{"formula": "zinc-blende GaAs", "sg": "F-43m", "case": "+2.4% biaxial strain in the (001) plane", "xc": "PBEsol", "incompressibility [GPa]": 61, "lab value": "unstrained GaAs (F-43m): bulk modulus 75.5 GPa (300 K, adiabatic)"}
{"formula": "perovskite potassium magnesium hydride", "xc": "PBEsol", "incompressibility [GPa]": 37}
{"formula": "Mo2AsP", "sg": "P-6m2", "xc": "PBEsol", "incompressibility [GPa]": 219}
{"formula": "bcc elemental tantalum", "xc": "PBEsol", "incompressibility [GPa]": 209, "lab value": "bulk modulus 196 GPa (bcc)"}
{"formula": "rock-salt caesium bromide", "sg": "No. 225", "xc": "PBE", "incompressibility [GPa]": 10, "lab value": "CsBr (cesium chloride, Pm-3m): bulk modulus 15.93 GPa (single crystal, from stiffness constants)"}
{"formula": "cubic ordered Mg0.25Zn0.75Se", "sg": "No. 215", "xc": "PET-OMAD-S (machine-learned potential)", "incompressibility [GPa]": 57}
{"formula": "tetragonal InSc2N3", "sg": "No. 139", "xc": "PET-OMAD-S (machine-learned potential)", "incompressibility [GPa]": 191}
{"formula": "indium monophosphide (InP)", "xc": "PBEsol", "incompressibility [GPa]": 67, "lab value": "bulk modulus 72 GPa (zincblende)"}
{"formula": "cubic GaPdLi2", "sg": "No. 216", "xc": "PBEsol", "incompressibility [GPa]": 77}
{"formula": "orthorhombic ordered Si0.5Ge0.25Sn0.25", "sg": "No. 42", "xc": "PBEsol", "incompressibility [GPa]": 65}
{"formula": "rhombohedral InNaSe2", "sg": "No. 166", "case": "P = 4 GPa", "xc": "PBEsol", "incompressibility [GPa]": 60}
{"formula": "L12 Rh3Ta", "xc": "PBEsol", "incompressibility [GPa]": 294}
{"formula": "NaCl-type sodium iodide", "xc": "PBEsol", "incompressibility [GPa]": 18, "lab value": "bulk modulus 15.1 GPa (rocksalt, 293 K)"}
{"formula": "tetragonal CuRuTa2", "sg": "No. 139", "xc": "r2SCAN", "incompressibility [GPa]": 229}
{"formula": "trigonal AlSrGeH", "sg": "No. 156", "case": "biaxially strained by -1% in the (0001) plane", "xc": "PBEsol", "incompressibility [GPa]": 56}
{"formula": "monoclinic Al5Cu", "sg": "No. 10", "xc": "EAM (force field)", "incompressibility [GPa]": 93}
{"formula": "BGaP2", "sg": "R3m", "xc": "r2SCAN", "incompressibility [GPa]": 113}
{"formula": "lithium fluoride (LiF)", "xc": "PBE", "incompressibility [GPa]": 69, "lab value": "bulk modulus 67.1 GPa"}
{"formula": "YInN2", "sg": "P-4m2", "xc": "PBE", "incompressibility [GPa]": 113}
{"formula": "cubic NiCaCl3", "sg": "No. 221", "xc": "MACE-MPA-0 (machine-learned potential)", "incompressibility [GPa]": 53}
{"formula": "antifluorite disodium selenide", "sg": "No. 225", "xc": "PBEsol", "incompressibility [GPa]": 25}
{"formula": "anatase TiO2", "sg": "I41/amd", "case": "at 7.5 GPa", "xc": "PBEsol", "incompressibility [GPa]": 212, "lab value": "TiO2 (anatase, I41/amd) at ambient pressure: bulk modulus 183 GPa"}
{"formula": "D022 titanium trialuminide", "sg": "No. 139", "case": "P = 3 GPa", "xc": "PET-OMAD-S (machine-learned potential)", "incompressibility [GPa]": 114, "lab value": "TiAl3 (I4/mmm) at ambient pressure: bulk modulus 97 GPa (ultrasonic pulse echo)"}
{"formula": "rhombohedral Al2TiB6", "sg": "No. 166", "xc": "LDA", "incompressibility [GPa]": 226}
{"formula": "wurtzite indium monoarsenide", "sg": "No. 186", "xc": "PBEsol", "incompressibility [GPa]": 56, "lab value": "InAs (zincblende, F-43m): bulk modulus 60 GPa"}
{"formula": "rhombohedral germanium(II) selenide", "xc": "PBEsol", "incompressibility [GPa]": 49, "lab value": "GeSe (Pnma): bulk modulus 37.9 GPa"}
{"formula": "ScInN2", "sg": "P-4m2", "xc": "PBEsol", "incompressibility [GPa]": 141}
{"formula": "tetragonal AlGa2PN2", "sg": "No. 119", "xc": "PBEsol", "incompressibility [GPa]": 143}
{"formula": "rhombohedral RbO3Br", "sg": "No. 160", "xc": "PBEsol", "incompressibility [GPa]": 20}
{"formula": "CdZnSe2", "sg": "P3m1", "xc": "PET-OMAD-S (machine-learned potential)", "incompressibility [GPa]": 55}
{"formula": "half-Heusler NiHfSi", "xc": "PET-OMAD-S (machine-learned potential)", "incompressibility [GPa]": 157}
{"formula": "blue gold (In2Au)", "case": "P = 2 GPa", "xc": "PBEsol", "incompressibility [GPa]": 83}